Computed values

| formula | symmetry | system | method | remark | result | expt. |
|---|---|---|---|---|---|---|
| germanium(II) telluride | F-43m, no. 216 | - | r2SCAN meta-GGA | doubtful: it includes the strain energy of another functional's geometry | E − E(R3m) 302.9 meV atom⁻¹ | - |
| HfTaN2 | P-6m2 | - | GGA-PBE | - | cell volume per atom 11.2 Å³/atom | - |
| CdHgPCl | P3m1 | - | MACE-MPA-0 (machine-learned potential) | - | cell volume per atom 29.3 Å³/atom | - |
| Hf3 N2 | R3m, no. 160 | biaxial ε∥ = +0.75%, (0001) plane | GGA-PBE | - | unit-cell parameter a 3.213 Å; unit-cell parameter c 23.70 Å; density ρ 13.25 g/cm3; average nearest-neighbour interatomic distance 2.256 Å; minimum first-shell coordination distance d_min of Hf 2.238 Å; largest Hf–ligand distance in the first coordination shell 2.326 Å | - |
| iron monosulfide | F-43m, no. 216 | - | GGA-PBE | - | formation energy per atom -0.29 eV per atom | FeS (α, P-62c): formation enthalpy -0.5182 eV/atom (298 K) |
| rock-salt strontium monotelluride | - | biaxial ε∥ = +3%, (001) plane | GW (G0W0@PBE) | - | calculated band gap 2.95 eV | unstrained SrTe (Fm-3m): smallest direct gap 3.6 eV (optical spectroscopy) |
| ScAlB2N4 | P3m1 | - | SevenNet-0 (machine-learned potential) | without LO-TO splitting | highest phonon wavenumber at q = 0 (without LO–TO splitting) 1173 cm-1 | - |
| Cu2 Li7 N3 | R-3m, no. 166 | - | MACE-MPA-0+D3(BJ) (machine-learned potential) | - | formation energy per atom -0.42 eV per atom | - |
| O8 Si1 Ti3 | C2/m, no. 12 | biaxial ε∥ = -2%, (001) plane | rigid-ion Morse (force field) | - | E(ε) − E(0) 11.70 meV atom⁻¹; mean in-plane stress (negative in compression) -9.611 GPa | - |
| GST-124 | I-4m2, no. 119 | - | LAK | - | formation energy per atom 0.10 eV per atom | GeSb2Te4 (phase not stated): formation enthalpy -92 kJ/mol |
| B1 In1 P2 | P-4m2, no. 115 | - | GGA-PBEsol | - | formation energy per atom 0.04 eV per atom | - |
| Al1 Ga3 N4 | P3m1, no. 156 | [0001] axis strained uniaxially by +0.8% | PET-OMAD-S (machine-learned potential) | - | cell volume per atom 11.2 Å³/atom | - |
| Mo2SeS3 | - | sheet, +0.8% biaxial strain in its plane | GGA-PBE | - | average nearest-neighbour interatomic distance 2.438 Å; height difference Δz between the highest and lowest atoms 3.442 Å; minimum first-shell coordination distance d_min of Se 2.548 Å; largest Se–ligand distance in the first coordination shell 2.551 Å | - |
| Bi1 K1 O2 | P4mm, no. 99 | - | GGA-PBEsol | - | cell volume per atom 17.5 Å³/atom | Bi1 K1 O2 (C2/c): volume 18.92 Å³/atom (diffraction) |
| Mo1 O9 W2 | Cmmm, no. 65 | - | GGA-PBEsol | doubtful: it includes the strain energy of another functional's geometry | formation energy per atom -2.06 eV per atom | - |
| Ge4 Si3 Sn1 | I-42m, no. 121 | [001]–[110] shear strain: +3.6% | GFN1-xTB (tight binding) | - | wavenumber of the lowest-lying optical phonon at the Brillouin zone centre (negative if imaginary) 59.24 cm-1 | - |
| Ga2 In1 P3 | I-4m2, no. 119 | - | GGA-PBEsol | - | Debye temperature ΘD from the average sound velocity 373.9 K | - |
| wurtzite beryllium monosulfide | - | - | GW (G0W0@PBEsol) | - | calculated band gap 5.09 eV | BeS (F-43m): band gap 5.5 eV |
| beta-tin elemental silicon | - | - | r2SCAN meta-GGA | - | DOS near EF (about ±0.2 eV) 0.332 states/eV per atom; mean magnitude of the group velocity on the Fermi surface 13.20 10⁵ m/s | - |
| Ir2Pt2GeSi3 | Pm | -1% biaxial strain in the (001) plane | PET-OMat-S (machine-learned potential) | - | cell volume per atom 15.1 Å³/atom | - |
| M'-type lutetium orthotantalate | - | biaxial ε∥ = +2%, (001) plane | GGA-PBE | - | calculated minimum direct band gap 4.432 eV | - |
| antiperovskite Mn3GaC | Pm-3m | no spin | GGA-PBE | doubtful: it includes the strain energy of another functional's geometry | energy relative to the FM-initialized state 168.5 meV per Mn atom | - |
| gallium monoarsenide | - | [111] axis strained uniaxially by -4.5% | PET-OMAD-S (machine-learned potential) | - | wavenumber of the lowest-lying optical phonon at the Brillouin zone centre (negative if imaginary) 260.2 cm-1 | - |
| Cr1 Mo1 O6 | P4/mmm, no. 123 | - | GGA-PBE | - | DOS near EF (about ±0.2 eV) 0.431 states/eV per atom; spin polarization near the Fermi level -53.84 %; maximum atom-resolved spin moment 0.599 μB | - |